Computed values

[LDA (VWN)] Au1 In1 Sn1 (No. 186): density of states within about 0.2 eV of the Fermi energy = 0.459 states/eV per atom
[vdW-DF] Ag2 Hf1 In1 (No. 10): volume per atom = 21.4 Å3/atom
[r²SCAN] trigonal BaSi2 (No. 164), under 4 GPa (remark: doubtful): density of states within about 0.2 eV of the Fermi energy = 0.335 states/eV per atom
[r²SCAN] F6 Na2 Pd1 (No. 164), under 5 GPa: total (electronic + ionic) dielectric constant = 9.9
[PET-MAD-S 1.6 (machine-learned potential)] Al1 Ga1 In2 Se1 Te3 (No. 8): largest normal-mode wavenumber at the simulation cell's Brillouin-zone center = 361.9 cm⁻¹, enthalpy of mixing ΔH_mix from the Cm end members In2AlGaSe4 and In2AlGaTe4 = -1.109 meV atom⁻¹
[r²SCAN+D4] Cs1 Na2 Rb1 S2 (No. 99): heat of formation = -1.31 eV atom⁻¹
[HSE03] Cd1 S4 Sc2 (No. 111): computed bandgap energy = 3.10 eV [experimental value: Cd1 S4 Sc2 (spinel, Fd-3m): optical gap 2.3 eV (optical absorption)]
[r²SCAN] Mo1 N2 (No. 187), -1% equibiaxial strain in (0001): volume per atom = 9.3 Å3/atom
[LDA] α-Sn (No. 227), +0.5% equibiaxial strain in (110): density of states within about 0.2 eV of the Fermi energy = 0.058 states/eV per atom, ΔE vs. the undeformed cell = 0.451 meV atom⁻¹, mean in-plane stress (negative in compression) = 0.410 GPa
[PBEsol] Na4 Sb2 Zn1 (No. 166): stiffness matrix element C13 = 6.98 GPa, stiffness matrix element C33 = 45.06 GPa, stiffness matrix element C44 = 1.98 GPa, Hill-averaged Poisson ratio = 0.327
[SG4] Cd4 Mg1 Te5 (No. 160), uniaxial strain ∥ [1-100]: +1.5%: volume per atom = 34.2 Å3/atom
[PBEsol] Ba1 Mg1 O2 (No. 152): volume per atom = 16.7 Å3/atom
[PBEsol] NbRh2Zn (P4/mmm): stiffness matrix element C13 = 197.4 GPa, stiffness matrix element C33 = 253.4 GPa, stiffness matrix element C44 = 105.4 GPa, Drude plasma energy ħω_p averaged over directions = 6.698 eV, ab-plane unscreened plasma frequency = 6.638 eV, intraband plasma energy for polarisation parallel to the c axis = 6.816 eV
[r²SCAN] LiSeAsS (Pm): GH = 20.73 GPa, VRH Young's modulus = 51.06 GPa, Hill-averaged Poisson ratio = 0.232, vL (polycrystal) = 3.932 km/s, polycrystalline shear wave velocity = 2.324 km/s
[r²SCAN+rVV10] F6 Sr1 Ti1 (No. 166): electron effective mass m* = 4.85 m_e
[PBEsol] Cd5 Se6 Sr1 (No. 12): volume per atom = 23.5 Å3/atom
[r²SCAN] wurtzite CdTe (No. 186), under 2 GPa: volume per atom = 33.8 Å3/atom [experimental value: CdTe (F-43m) at ambient pressure: volume 34.01 Å³/atom (diffraction)]
[LDA] Au1 S2 Y1 (No. 166): volume per atom = 24.8 Å3/atom
[HSE06+D3(BJ)] Mo3 S1 Se7 W1 (No. 156), under 1.5 GPa: volume per atom = 18.2 Å3/atom
[HSE06+BSE] Al1 Ga1 Li2 S3 Se1 (No. 1): RI at 589 nm (incl. excitons) = 2.441
[PBEsol] F1 H3 K2 Mg1 (No. 71), -1% equibiaxial strain in (001): ΔE vs. the undeformed cell = 0.704 meV atom⁻¹, mean in-plane stress (negative in compression) = -0.751 GPa
[vdW-DF] TiIr2 (Cmmm): density of states within about 0.2 eV of the Fermi energy = 0.668 states/eV per atom
[r²SCAN] Ge2 Mo1 Si2 Ti1 (No. 38), uniaxial strain ∥ [001]: +1%: lattice constant a = 4.607 Å, b = 4.636 Å, c lattice constant = 8.212 Å, density = 6.537 g/cm³, ⟨dNN⟩ = 2.665 Å, shortest bond length from Si to its first coordination sphere = 2.660 Å
[TASK] ilmenite-type LiNbO3 (R-3): computed direct gap Eg,dir = 5.037 eV [experimental value: LiNbO3 (R3c): smallest direct gap 4.12 eV (optical absorption)]
[r²SCAN] Cu4Zn2Si2Se5S3 (P1), +6.75% shear strain between [001] and [100] (remark: without LO-TO splitting): highest phonon wavenumber at q = 0 (without LO–TO splitting) = 476 cm⁻¹
[r²SCAN] Rh3 Si1 Y2 (No. 166): volume per atom = 17.2 Å3/atom
[r²SCAN] Cs2KCuF6 double perovskite: volume per atom = 17.9 Å3/atom
[WC] CaCdF4 (P4/mmm): enthalpy of mixing ΔH_mix from the Fm-3m end members CaF2 and CdF2 = 2.265 meV atom⁻¹
[PBEsol] Ba3 Hf1 O9 Sn2 (No. 164): frequency of the lowest Γ-point optical mode (negative values denote imaginary frequencies) = 93.50 cm⁻¹, average ε∞ = 4.671, average lattice thermal conductivity at 300 K = 4.911 W/(m·K), lattice thermal conductivity perpendicular to the c axis at 300 K = 5.081 W/(m·K), c-axis component of the lattice thermal conductivity tensor at 300 K = 4.572 W/(m·K), lattice thermal conductivity (κxx + κyy + κzz)/3 at 300 K with one isotope per element = 4.932 W/(m·K)
[PBEsol] Zn2Ga3AlO8 (R-3m): total (electronic + ionic) dielectric constant = 10.7
[PET-OMat-S (machine-learned potential)] Cd5 S2 Se2 Te1 (No. 119): frequency of the lowest Γ-point optical mode (negative values denote imaginary frequencies) = 31.48 cm⁻¹, average lattice thermal conductivity at 300 K = 4.327 W/(m·K), lattice thermal conductivity perpendicular to the c axis at 300 K = 4.950 W/(m·K), lattice thermal conductivity (κxx + κyy + κzz)/3 at 300 K with one isotope per element = 4.381 W/(m·K)
[PBEsol] La2 O6 Sn1 Sr1 (No. 148): stiffness matrix element C13 = 38.73 GPa, stiffness matrix element C33 = 137.8 GPa, stiffness matrix element C44 = 38.08 GPa, Hill-averaged Poisson ratio = 0.283, vL (polycrystal) = 5.036 km/s, polycrystalline shear wave velocity = 2.770 km/s